1. HgSb4S8 (C2/c): BLYP (remark: it relaxed far from the starting structure) E_form -0.19 eV atom⁻¹
2. WNa₃O₄Cl (P4/nmm, No. 129), single point on the r2SCAN geometry: r2SCAN0 computed VBM–CBM gap 7.36 eV
3. Cu₃Ba₂NaS₅ (C2/m, No. 12): PBE0 unit cell dimension a 16.597 Å, unit-cell edge length b 5.552 Å, c 10.385 Å, angle β between lattice vectors a and c 98.47 deg
4. cesium hexafluorohafnate (P-3m1, No. 164): HSE06+D3 computed VBM–CBM gap 9.61 eV
5. rock-salt calcium selenide: HSEsol incompressibility 54 GPa [expt.: bulk modulus = 49 GPa (NaCl type, mean cation polyhedral modulus, equals crystal's by symmetry)]
6. CaSnO3 (Pnma): BEEF-vdW average volume per atom 12.9 Å³/atom [expt.: volume = 12.42 Å³/atom (diffraction)]
7. pyrochlore ytterbium titanate: DFT (PBEsol) E_form -3.13 eV atom⁻¹
8. orthorhombic dicalcium germanide: r2SCAN-L average volume per atom 27.5 Å³/atom [expt.: Ca2Ge (P63mc): volume = 31.39 Å³/atom (diffraction)]
9. alpha-manganese arsenide (P6₃/mmc, No. 194): vdW-DF-cx (remark: in its own antiferromagnetic order) magnetization M 0.00 μB per atom [expt.: saturation moment per atom = 1.7 μB (hexagonal NiAs-type, single crystal, 0 K, magnetization)]
10. half-Heusler SnPtHf: rVV10 E_form -0.88 eV atom⁻¹
11. zinc-blende aluminum phosphide (F-43m, No. 216): DFT (r2SCAN) longitudinal sound speed 8.25 km s⁻¹, transverse acoustic velocity 4.69 km s⁻¹, Θ_D 563 K [expt.: Debye temperature = 687 K (300 K)]
12. Gd₃Ga₅O₁₂ garnet: BEEF-vdW (remark: in its own antiferromagnetic order) magnetization M 0.00 μB per atom
13. DyCuGe (P63mc): BLYP longitudinal sound speed 4.05 km s⁻¹, transverse acoustic velocity 2.30 km s⁻¹, Θ_D 276 K
14. CdCl2-type NiI2 (R-3m): revPBE (remark: it relaxed far from the starting structure) magnetization M 0.67 μB per atom
15. CuLa₃GeSe₇ (P6₃, No. 173): PBE0 E_form -1.64 eV atom⁻¹
16. Cs3Sb2Br9 (P-3m1), on the r2SCAN+rVV10 structure: an optimally tuned hybrid with spin-orbit coupling computed VBM–CBM gap 3.01 eV [expt.: optical gap = 2.3 eV (powder)]
17. Cd₃Cs₂Te₄ (Ibam, No. 72): AM05 average volume per atom 38.9 Å³/atom [expt.: volume = 37.08 Å³/atom (diffraction)]
18. potassium chloride: MS2 elastic stiffness constant C33 44.5 GPa, elastic stiffness constant C44 6.7 GPa, elastic stiffness constant C66 6.7 GPa [expt.: C44 = 6.3 GPa (cubic, single crystal)]
19. minium (red lead): DFT (PBEsol) average volume per atom 18.6 Å³/atom [expt.: volume = 18.20 Å³/atom (293 K, diffraction)]
20. LiBaF3 (Pm-3m): RPBE electronic dielectric constant 2.51
21. orthorhombic CuGeO3 (Pmma): revPBE (remark: it relaxed far from the starting structure) computed VBM–CBM gap 0.77 eV [expt.: optical gap = 3.5 eV (roughly, at an unstated temperature, from the absorption edge)]
22. szomolnokite (FeSO₄·H₂O) (C2/c, No. 15): MS2 unit cell dimension a 7.014 Å, unit-cell edge length b 7.645 Å, c 7.631 Å, angle β between lattice vectors a and c 115.71 deg [expt.: a = 7.04, b = 7.576, c = 7.745 Å (single crystal, 113 K, single-crystal XRD, on the paper's own axes)]
23. ReB4 (P63/mmc): DFT (r2SCAN) elastic stiffness constant C33 1059 GPa, elastic stiffness constant C44 191 GPa, elastic stiffness constant C66 238 GPa
24. AuCdCsS₂ (Cmme, No. 67): BEEF-vdW average volume per atom 30.9 Å³/atom [expt.: volume = 27.93 Å³/atom (diffraction)]